DFT results

La$_{4}$NiO$_{8}$ in Cmmm (under uniaxial strain of +0.5% in the [001] direction) was studied in HSEsol, where its computed E$_{g}$ (direct) equals 2.065 eV.
CsPdSe$_{2}$Tl in Imm2 was studied in DD-RSH-CAM+SOC, where its computed E$_{g}$ (direct) equals 1.456 eV.
Mn2GeSe4 in I-42m (-1.6% uniaxial strain along [001]) was studied in DFT (r2SCAN) (remark: doubtful: it relaxed to a cell whose proportions differ from the given one's by over 8%), where its computed E$_{g}$ (direct) equals 2.086 eV.
Within evGW@r²SCAN, Ca2LaNbO6 in C2/m (on the lattice of Sr2LaNbO6) is found to have a computed E$_{g}$ (direct) of 5.431 eV.
chalcopyrite As$_{2}$GeZn (+2.4% axial strain along [100] at fixed cross-section) was studied in hybrid DFT (HSE06), where its computed E$_{g}$ (direct) equals 0.825 eV, its total energy per atom referenced to zero strain equals 4.169 meV atom⁻¹ and its uniaxial normal stress (compression negative) equals 2.528 GPa. Experimentally, unstrained As2GeZn (I-42d) has a band gap of 1.15 eV.
ordered PbSr$_{0.5}$Ca$_{0.5}$Te$_{2}$ in P2/m was studied in evGW@r²SCAN, where its computed E$_{g}$ (direct) equals 2.389 eV.
C8H6Te2 in P21/c (at 2 GPa) was studied in DFT (LDA), where its computed E$_{g}$ (direct) equals 1.612 eV.
Within mBEEF, BiBr$_{6}$CsGe in P312 is found to have a computed E$_{g}$ (direct) of 3.189 eV.
monoclinic tetrathiafulvalene (C$_{6}$H$_{4}$S$_{4}$) was studied in r²SCAN+D3(BJ), where its computed E$_{g}$ (direct) equals 1.413 eV.
Within HSE12, Hg3MgTe4 in R3m is found to have a computed E$_{g}$ (direct) of 0.692 eV.
Within WC, Zn2MoO4 in C2/c (+1.2% uniaxial strain along [010]) is found to have a computed E$_{g}$ (direct) of 0.660 eV.
Within HSE06+D3(BJ), CO2 in P42/mnm (at 1.5 GPa) is found to have a computed E$_{g}$ (direct) of 9.128 eV and a harmonic average of the effective mass of holes over crystal directions of 2.444 m_e.
Within MN15-L, Cl$_{4}$F$_{2}$K$_{2}$S in I4/mmm is found to have a computed E$_{g}$ (direct) of 2.370 eV.
Within DFT (r2SCAN), Ba$_{2}$LaO$_{6}$Ta in R$\bar{3}$ (pressurized to 6 GPa) is found to have a computed E$_{g}$ (direct) of 4.401 eV.
Within HISS, rock-salt PbTe in Fm$\bar{3}$m (under +2.4% shear between [110] and [001]) is found to have a computed E$_{g}$ (direct) of 1.252 eV, a total energy per atom referenced to zero strain of 1.049 meV atom⁻¹ and a shearing stress of 0.410 GPa. In experiments on unstrained PbTe (rocksalt, Fm-3m), the smallest direct gap is 0.32 eV (300 K).
Within hybrid DFT (HSE06), HInO$_{3}$Se in P$\bar{1}$ is found to have a computed E$_{g}$ (direct) of 3.717 eV.
Within DFT-PBEsol, Ruddlesden–Popper K$_{2}$O$_{7}$SrTa$_{2}$ (under uniaxial strain of -1% in the [110] direction) is found to have a computed E$_{g}$ (direct) of 2.503 eV.
Within hybrid DFT (HSE06), Ag$_{3}$F$_{7}$Hf in Cm is found to have a computed E$_{g}$ (direct) of 3.466 eV.
Within DFT (LDA), BeP$_{2}$ in P2$_{1}$/c is found to have a computed E$_{g}$ (direct) of 1.003 eV.
In2GeCl6 in P-3m1 was studied in DD-RSH-CAM, where its computed E$_{g}$ (direct) equals 3.566 eV.
O$_{6}$ScY$_{3}$ in R3 (under uniaxial strain of +0.8% in the [0001] direction) was studied in hybrid DFT (HSE06), where its computed E$_{g}$ (direct) equals 6.396 eV, its total energy per atom referenced to zero strain equals 0.422 meV atom⁻¹ and its uniaxial normal stress (compression negative) equals 1.242 GPa.
Within hybrid DFT (HSE06), HfRe$_{2}$S$_{3}$Se$_{2}$Te in Cm (-2.4% isotropic strain within the (001) plane) is found to have a computed E$_{g}$ (direct) of 1.524 eV.
monoclinic AgCNS (under uniaxial strain of -3% in the [100] direction) was studied in GW (G0W0@r²SCAN), where its computed E$_{g}$ (direct) equals 4.167 eV.
Ba$_{5}$Bi$_{2}$OTe in P4/mmm was studied in DFT (r2SCAN), where its computed E$_{g}$ (direct) equals 0.791 eV.
Within hybrid DFT (HSE06), rhombohedral Sc2NaAsO6 in R3 is found to have a computed E$_{g}$ (direct) of 5.627 eV.
O$_{8}$PbSn$_{3}$ in Pm (+2% biaxial (001) strain at constant perpendicular cell length) was studied in hybrid DFT (HSE06), where its computed E$_{g}$ (direct) equals 1.773 eV and its median energy of optical transitions equals 8.438 eV.
AuBr$_{2}$Cs$_{2}$I$_{3}$ in P$\bar{1}$ was studied in LC-ωPBE, where its computed E$_{g}$ (direct) equals 4.390 eV.
Within hybrid DFT (HSE06), Au$_{2}$GeO$_{3}$ in Imm2 (remark: doubtful) is found to have a computed E$_{g}$ (direct) of 1.259 eV.
Within HSE06+D3, beta-acetonitrile (C$_{2}$H$_{3}$N) (under uniaxial strain of +1.5% in the [010] direction) is found to have a computed E$_{g}$ (direct) of 8.419 eV, a total energy per atom referenced to zero strain of -0.130 meV atom⁻¹ and a uniaxial normal stress (compression negative) of 0.215 GPa.
Within r²SCAN+D3(BJ), CO$_{6}$Si$_{2}$ in C2 (+0.5% isotropic strain within the (001) plane) is found to have a computed E$_{g}$ (direct) of 7.302 eV.
Within N12, Sc2CuAgO4 in C2/m (at 4.5 GPa) is found to have a computed E$_{g}$ (direct) of 2.550 eV.
Within hybrid DFT (HSE06), ordered Mg$_{0.5}$Hg$_{0.25}$Zn$_{0.25}$Se in R3m is found to have a computed E$_{g}$ (direct) of 1.536 eV.